| Compound | Space group | Case | experimental value | Functional | Volume [Å³ per atom] |
|---|---|---|---|---|---|
| akimotoite (MgSiO3) | - | +3% biaxial strain in the (0001) plane | unstrained MgSiO3 (R-3): volume = 8.75 Å³/atom (diffraction) | DFT (PBEsol) | 9.3 |
| SnGeS2 | Cm | - | - | DFT-LDA | 20.9 |